Calculated properties

[PBEsol] ordered Ta0.375Nb0.625C [P3m1, No. 156]: V/N = 11 Å³ per atom
[PET-OMAD-S (machine-learned potential)] Co2IrTiSi4 [Pm, No. 6], at 4 GPa: V/N = 12 Å³ per atom
[PBEsol] Ag2LiO6 [P321, No. 150]: V/N = 10 Å³ per atom
[r²SCAN+D3(BJ)-ATM] BiSb3SeTe5 [Cm]: V/N = 33 Å³ per atom
[PBEsol] SnCuNi2 [R3m, No. 160]: V/N = 13 Å³ per atom [experimental value: SnCuNi2 (Fm-3m): volume = 13.05 Å³/atom (diffraction)]
[PBEsol] HfW5CN5 [P3m1, No. 156]: V/N = 11 Å³ per atom
[PBE] hafnium dioxide [P42/nmc, No. 137], +2% uniaxial strain along [001]: V/N = 11 Å³ per atom [experimental value: unstrained HfO2 (P21/c): volume = 11.53 Å³/atom (diffraction)]
[PBE] ordered InP0.6As0.4 [I-4m2, No. 119], -1% uniaxial strain along [100]: V/N = 28 Å³ per atom
[r2SCAN] rock-salt caesium fluoride: V/N = 27 Å³ per atom [experimental value: volume = 27.11 Å³/atom (diffraction)]
[PBEsol] Al2Ga2N3P [Pm, No. 6]: V/N = 13 Å³ per atom
[SevenNet-0 (machine-learned potential)] KCrAs2S7 [C2], +1.6% biaxial strain in the (001) plane: V/N = 28 Å³ per atom
[PBE] hcp metallic silver: V/N = 18 Å³ per atom [experimental value: volume = 17.81 Å³/atom (diffraction)]
[MACE-MPA-0 (machine-learned potential)] Co4VSi10 [I4/mmm, No. 139]: V/N = 13 Å³ per atom
[vdW-DF] MgSO [R3m, No. 160], +0.8% biaxial strain in the (0001) plane: V/N = 16 Å³ per atom
[MEAM (force field)] Ni2FeMn [Pmmm, No. 47], +1% biaxial strain in the (001) plane: V/N = 12 Å³ per atom
[LDA] ordered InSb0.75P0.25 [P-43m, No. 215]: V/N = 31 Å³ per atom
[PBE] AlGa2InSb4 [P1, No. 1]: V/N = 32 Å³ per atom
[rev-vdW-DF2] SnMoS2Se2 [P3m1, No. 156]: V/N = 22 Å³ per atom
[MACE-MPA-0 (machine-learned potential)] Ga4NAsSb2 [R3m, No. 160]: V/N = 24 Å³ per atom
[MS2] ordered Sc0.5Ga0.5N [P3m1, No. 156]: V/N = 13 Å³ per atom
[PBEsol] Zr4CN2 [I4/mmm, No. 139] (remark: doubtful): V/N = 14 Å³ per atom
[PBE] VLuNaO4 [I4mm, No. 107]: V/N = 11 Å³ per atom
[MACE-MPA-0 (machine-learned potential)] AlGa2Sb3 [P3m1, No. 156]: V/N = 30 Å³ per atom
[LDA] Zn3S2Te [I-4m2, No. 119]: V/N = 21 Å³ per atom
[PET-OMat-S (machine-learned potential)] InY5N6 [C2/m, No. 12]: V/N = 14 Å³ per atom
[PBE] half-Heusler TiPtGe [F-43m], -0.5% biaxial strain in the (111) plane: V/N = 18 Å³ per atom
[SevenNet-l3i5+D3(BJ) (machine-learned potential)] HfZr2TiO8 [Pm]: V/N = 20 Å³ per atom
[bond-order (force field)] Cd2SeTe [P3m1]: V/N = 31 Å³ per atom
[PBEsol] HfTiCN [R-3m, No. 166], +2% uniaxial strain along [11-20]: V/N = 11 Å³ per atom
[PBEsol] B2 ScAg [Pm-3m]: V/N = 19 Å³ per atom [experimental value: volume = 19.86 Å³/atom (diffraction)]
[PET-OMat-S (machine-learned potential)] CoCdTe2 [Cm, No. 8] (remark: doubtful): V/N = 31 Å³ per atom
[PBEsol] Sb4Se3Te3 [C2]: V/N = 29 Å³ per atom